DFT results

Calculations on ZnGe2HfO5 in P3m1 with GGA-PBE (remark: doubtful: the gap is so narrow that the bands may be crossed or inverted) yield a calculated smallest direct gap of 0.174 eV.
Calculations on In3Ga5P8 in Pm with GFN1-xTB (tight binding) yield a volume of 23.6 Å³ per atom.
In experiments on unstrained K2PdCl4 (P4/mmm), the highest zone-centre phonon is 332 cm⁻¹ (powder, far-infrared spectrum). Calculations on potassium tetrachloropalladate(II) (K2PdCl4) in P4/mmm, no. 123 ((001)-plane biaxial strain: +1.5%) with DFT-LDA (remark: without LO-TO splitting) yield a highest zone-center phonon frequency of 343 cm⁻¹.
With PBE+D3(BJ), we obtain for AsTaF8 in Cmmm (at 0.5 GPa) a lattice constant a of 5.915 Å, a lattice constant b of 7.372 Å, a lattice constant c of 6.796 Å, a density of 4.571 g/cm³, a mean distance to the nearest neighbour of 1.905 Å and a shortest distance from Ta to its first shell of neighbours of 1.891 Å.
Measurements on Cr (Im-3m) find a bulk modulus of 160 GPa (298 K). Calculations on chromium (Cr) in Im-3m, no. 229 with GGA-PBE yield a bulk modulus of 268 GPa.
Calculations on LiAuTe in P6_3/mmc, no. 194 with GGA-PBEsol yield a volume of 22.8 Å³ per atom.
Experiment gives SiO2 (P42/mnm) a highest zone-centre phonon of 966.2 cm⁻¹ (Raman). With GGA-PBEsol, we obtain for orthorhombic tridymite (SiO2) in C2221 (remark: without LO-TO splitting) a highest zone-center phonon frequency of 1234 cm⁻¹.
With HSE, we obtain for a sheet of HfZrN2Br2 (remark: doubtful) an ionization potential of 6.86 eV.
Calculations on La2O3 in P6/mmm (started as P-62m) with GGA-PBEsol yield an energy relative to the P-3m1 structure of 248.7 meV/atom.
With GGA-PBEsol, we obtain for Zr2Ga in I4/mcm, no. 140 a density of states within about 0.2 eV of the Fermi level of 0.927 states/eV per atom and a melting point of 1638 K.
With CHGNet 0.3.0 (machine-learned potential), we obtain for NiCo3Si8 in Cmmm, no. 65 ((010)-plane biaxial strain: -0.8%) an energy relative to the unstrained cell of 0.523 meV/atom and a mean in-plane stress, positive in tension of -0.722 GPa.
As measured, unstrained CoAs3 (skutterudite, Im-3) has a band gap of 0.25 eV (approximate). Calculations on skutterudite cobalt triarsenide (sheared by +4.5% between the [001] and [110] axes) with MS2 yield a calculated band gap of 0.25 eV.
Calculations on rubidium triiodide (RbI3) in I4/mmm, no. 139 with GGA-PBEsol yield a lowest optical phonon at the zone centre (negative if imaginary) of -40.59 cm⁻¹.
With r²SCAN, we obtain for Ni3Pd3InSn in Pmm2, no. 25 a formation energy of 0.12 eV per atom.
With GGA-PBE, we obtain for InLu3O6 in Pm, no. 6 a mean electron effective mass of 0.36 electron masses.
With RPBE, we obtain for CdSnS2 in P4mm (remark: doubtful) a density of states within about 0.2 eV of the Fermi level of 0.102 states/eV per atom.
When ZnTiO3 (R-3) is measured, the formation enthalpy is -309.1 kcal/mol, or -2.681 eV/atom (298 K). With MACE-MPA-0 (machine-learned potential), we obtain for zinc metatitanate (ZnTiO3) in C2/m, no. 12 a formation energy of -2.47 eV per atom.
Calculations on Fe3Co2Cu7 in P-4m2, no. 115 (under 4 GPa pressure) with MACE-MPA-0 (machine-learned potential) yield a volume of 11.6 Å³ per atom.
With PBE+U, we obtain for NaScCrO4 in P2_1, no. 4 a largest spin moment on one atom of 2.170 μB.
Calculations on Ba2PbHfO6 in P4/mmm, no. 123 with MACE-MPA-0 (machine-learned potential) yield a bulk modulus of 127 GPa.
Calculations on Ba3Ti2PbO9 in Amm2, no. 38 with WC yield a calculated band gap of 1.15 eV.
With GGA-PBE, we obtain for RbNaH2O2 in Pm, no. 6 (uniaxial strain ε = -2% along [001]) a calculated band gap of 2.51 eV.
With MACE-MPA-0 (machine-learned potential), we obtain for Ni2AsBr in P-4m2 (+2.4% uniaxial strain along [100]) a volume of 19.3 Å³ per atom.
Calculations on SnGeSi2O8 in Imm2 (+2.4% biaxial strain in the (100) plane, other dimensions held) with rigid-ion Morse (force field) yield an energy relative to the unstrained cell of 20.23 meV/atom and a mean in-plane stress, positive in tension of 13.05 GPa.